{"compound": "AlInScN3", "space_group": "Cm", "system": "Cm ordering, 29% unlike pairs", "method": "DFT (PBEsol)", "remark": "doubtful: it includes the strain energy of another functional's geometry", "ΔE vs. Cc order [meV/atom]": -2.343}
{"compound": "Ge3Si7", "space_group": "Imm2", "method": "GFN1-xTB (tight binding)", "remark": "doubtful: the gap is so narrow that the bands may be inverted", "orientationally averaged effective hole mass (harmonic average) [m0]": 0.222}
{"compound": "hexagonal tungsten disilicide", "measured": "WSi2 (I4/mmm): volume = 13.48 Å³/atom (diffraction)", "method": "DFT (PBEsol)", "atomic volume [Å³ per atom]": 13.3}
{"compound": "HgPb2SeTe2", "space_group": "P-3m1", "method": "r2SCAN+SOC", "formation enthalpy [eV per atom]": -0.32}
{"compound": "Ni2Pt2GeSi3", "space_group": "Pm", "system": "uniaxially strained by -0.75% along [100]", "method": "DFT (PBE)", "average DOS within approximately ±0.2 eV of the Fermi level [states/eV per atom]": 0.265, "strain energy per atom [meV/atom]": 0.520, "σ (uniaxial, tension positive) [GPa]": -1.369}
{"compound": "Ag3NaS2", "space_group": "Fd-3m", "measured": "volume = 19.66 Å³/atom (diffraction)", "method": "DFT-LDA", "atomic volume [Å³ per atom]": 18.1}
{"compound": "Ga3In4P7", "space_group": "R3m", "method": "DFT (PBE)", "effective mass of electrons [m0]": 0.06}
{"compound": "Sn2Ge3", "space_group": "Cm", "system": "under biaxial strain of +2.25% in the (001) plane", "method": "PET-MAD-S 1.6 (machine-learned potential)", "strain energy per atom [meV/atom]": 7.740, "direction-averaged in-plane stress σ_ip (positive for tension) [GPa]": 1.951}
{"compound": "BiSb", "space_group": "P21/m", "method": "HSE03", "calculated energy gap [eV]": 0.00}
{"compound": "Ge3Sn3N8", "space_group": "Pm", "method": "PET-OMat-S (machine-learned potential)", "atomic volume [Å³ per atom]": 14.6}
{"compound": "Mo2TaN3", "space_group": "P-3m1", "system": "at 1.5 GPa", "method": "DFT (PBEsol)", "calculated energy gap [eV]": 0.00}
{"compound": "InNi6As", "space_group": "P4/mmm", "system": "under biaxial strain of -1.2% in the (100) plane", "method": "WC", "remark": "doubtful", "average DOS within approximately ±0.2 eV of the Fermi level [states/eV per atom]": 0.579}
{"compound": "hexagonal lanthanum oxide", "space_group": "P-3m1", "system": "uniaxially strained by -0.75% along [1-100]", "method": "DFT (PBEsol)", "average Poisson strain [%]": 0.329}
{"compound": "Ag2KVF6", "space_group": "Fm-3m", "method": "SevenNet-0 (machine-learned potential)", "remark": "without LO-TO splitting", "maximum zone-center phonon frequency (no LO-TO splitting) [1/cm]": 527}
{"compound": "FeZnSe2", "space_group": "P-4m2", "system": "uniaxially strained by +1% along [001]", "method": "rev-vdW-DF2", "maximum local spin moment [μB]": 2.833, "strain energy per atom [meV/atom]": 0.119, "σ (uniaxial, tension positive) [GPa]": 0.216}
{"compound": "HfWO4", "space_group": "Cmmm", "method": "PET-OMAD-S (machine-learned potential)", "remark": "without LO-TO splitting", "maximum zone-center phonon frequency (no LO-TO splitting) [1/cm]": 721}
{"compound": "MoNbN2", "space_group": "P-6m2", "system": "at 7.5 gigapascals", "method": "DFT (PBEsol)", "atomic volume [Å³ per atom]": 10.0}
{"compound": "TiPtSe2Te2", "system": "sheet", "method": "WC", "remark": "doubtful", "work function Φ [eV]": 4.32}
{"compound": "Sc2GaBN4", "space_group": "Pm", "system": "keeping the GaAl2BN4 lattice", "method": "DFT (PBE)", "average distance from each atom to its closest neighbor [angstrom]": 1.716, "⟨d⟩ from the Sc site to its 4 NNs [angstrom]": 1.941}
{"compound": "SrO", "space_group": "P63/mmc", "measured": "SrO (Fm-3m): volume = 17.18 Å³/atom (diffraction)", "method": "DFT (PBEsol)", "atomic volume [Å³ per atom]": 16.6}
{"compound": "Nb4Pb3Ca3S16", "space_group": "C2/m", "method": "PET-OMAD-S (machine-learned potential)", "atomic volume [Å³ per atom]": 25.7}
{"compound": "SnSiO4", "space_group": "Cmmm", "method": "PET-MAD-S 1.6 (machine-learned potential)", "shear modulus (VRH average) [GPa]": 139.3, "Young's modulus E in the Hill approximation [GPa]": 353.2}
{"compound": "fct iron platinum", "method": "DFT (PBEsol)", "remark": "without LO-TO splitting", "maximum zone-center phonon frequency (no LO-TO splitting) [1/cm]": 239}
{"compound": "AlGaIn2S6", "space_group": "P-6m2", "system": "at 2 gigapascals", "method": "PET-OMAD-S (machine-learned potential)", "remark": "without LO-TO splitting", "maximum zone-center phonon frequency (no LO-TO splitting) [1/cm]": 461}